{"compound": "Cu2InTe4Y", "space_group": "P2/m, #10", "method": "DFT (PBEsol)", "cell volume per atom [Å³/atom]": 26.9}
{"compound": "Co3Ru2", "space_group": "P4/mmm, #123", "method": "r2SCAN+rVV10", "cell volume per atom [Å³/atom]": 11.8}
{"compound": "SrNiBr6", "space_group": "R-3", "method": "DFT (r2SCAN)", "cell volume per atom [Å³/atom]": 29.2}
{"compound": "Cr5Ga2Ti", "space_group": "P-4m2, #115", "system": "uniaxial [100] strain of +3%", "method": "DFT (r2SCAN)", "cell volume per atom [Å³/atom]": 12.6}
{"compound": "Cu3Au-type Pt3Ti", "system": "uniaxial [001] strain of -0.5%", "method": "optB88-vdW", "cell volume per atom [Å³/atom]": 15.4, "experiment": "unstrained Pt3Ti (Pm-3m): volume 14.80 Å³/atom (diffraction)"}
{"compound": "MgTiNi4", "space_group": "F-43m", "method": "DFT (PBEsol)", "cell volume per atom [Å³/atom]": 12.3}
{"compound": "Hf3N6Sc2Y", "space_group": "C2/m, #12", "method": "DFT (r2SCAN)", "cell volume per atom [Å³/atom]": 11.9}
{"compound": "HfMo2PtSe8", "space_group": "P2/m, #10", "system": "under 2 GPa", "method": "r2SCAN+rVV10", "cell volume per atom [Å³/atom]": 21.2}
{"compound": "MoTa6", "space_group": "I4/mmm, #139", "system": "-4.5% biaxial strain parallel to (110)", "method": "DFT (PBEsol)", "cell volume per atom [Å³/atom]": 16.6}
{"compound": "UNiSb2", "space_group": "P4/nmm", "method": "MS0", "remark": "not the ground state", "cell volume per atom [Å³/atom]": 20.8}
{"compound": "ClNPd2", "space_group": "P-6m2, #187", "method": "rev-vdW-DF2", "cell volume per atom [Å³/atom]": 17.9}
{"compound": "AsBa2BiHg", "space_group": "Cmc2_1, #36", "method": "DFT (r2SCAN)", "cell volume per atom [Å³/atom]": 36.1}
{"compound": "SrZrO3", "space_group": "Cmcm", "system": "at 5 GPa", "method": "DFT (PBEsol)", "cell volume per atom [Å³/atom]": 13.4, "experiment": "SrZrO3 (Pnma) at ambient pressure: volume 13.79 Å³/atom (diffraction)"}
{"compound": "As4PY5", "space_group": "Immm, #71", "method": "DFT (r2SCAN)", "cell volume per atom [Å³/atom]": 24.3}
{"compound": "Ga2GeMn5", "space_group": "I-4m2, #119", "system": "+1% biaxial strain parallel to (001)", "method": "DFT (PBEsol)", "remark": "not the ground state", "cell volume per atom [Å³/atom]": 12.2}
{"compound": "CrMoRu6", "space_group": "P-6m2, #187", "method": "DFT (LDA)", "cell volume per atom [Å³/atom]": 13.1}